Calculated properties

Crystal; Symmetry; Functional; Remark; Result; lab value
Ba3Mg2Sb2Te2; No. 166; HSE06; -; calculated E_gap 1.60 eV; -
Na2TeCl6; No. 148; HSE06; -; calculated direct band gap 3.86 eV; -
Sc2FeAlSi; No. 26; r2SCAN; -; E_form -0.44 eV/atom; -
Mg2ZnN2; No. 9; HSE06; -; calculated E_gap 1.97 eV; -
lithium orthoplumbate; No. 15; r2SCAN; -; "theoretical density 5.37 g/cm³; E_coh per atom 3.94 eV/atom"; Li4PbO4 (orthorhombic, Cmcm): density = 4.98 g/cm³
Na2CrO3; No. 15; r²SCAN+U; the magnetic order is undecided; "maximum on-site magnetic moment 1.58 Bohr magnetons; saturation magnetization 0.00 T; energy advantage of parallel spin alignment over the best alternative arrangement -0.4 meV per magnetic atom"; -
EuRhH2; No. 123; r2SCAN; -; magnetization M 1.73 μB per atom; -
IrCuB; No. 43; PBE; -; mean atomic volume 11.9 Å³ per atom; volume = 11.74 Å³/atom (diffraction)
CaMg3Zn2P4; P-3m1; r2SCAN; -; "theoretical density 3.20 g/cm³; decomposition energy (negative if stable) 4 meV per atom; E_coh per atom 3.21 eV/atom"; -
Mg3CdS4; P-43m; HSEsol; -; "calculated direct band gap 3.72 eV; theoretical density 2.85 g/cm³; decomposition energy (negative if stable) 47 meV per atom"; -
Cs2Hg3In; No. 166; r2SCAN; -; magnetization M 0.00 μB per atom; -
Sr2HfTiO6; No. 155; r2SCAN; -; "theoretical density 6.44 g/cm³; decomposition energy (negative if stable) 17 meV per atom; E_coh per atom 6.70 eV/atom"; -